AgPbAsS3 (P21/c): calculated and measured properties

### Density
| source | value | notes |
|---|---|---|
| DFT-r2SCAN | 5.69 g/cm³ | calculated |
| DFT-HSE06 | 5.578 g/cm³ | calculated |
| lab | 5.822 g/cm³ | marrite, monoclinic, calculated from X-ray cell |

### Volume
| source | value | notes |
|---|---|---|
| MACE-MPA-0 (machine-learned potential) | 24.73 Å³/atom | calculated |
| DFT-PBEsol | 22.32 Å³/atom | calculated |
| DFT-HSE06 | 24.11 Å³/atom | calculated |
| PET-MAD-S 1.6 (machine-learned potential) | 23.97 Å³/atom | calculated |
| DFT-r2SCAN | 23.66 Å³/atom | calculated |
| lab | 22.90 Å³/atom | diffraction |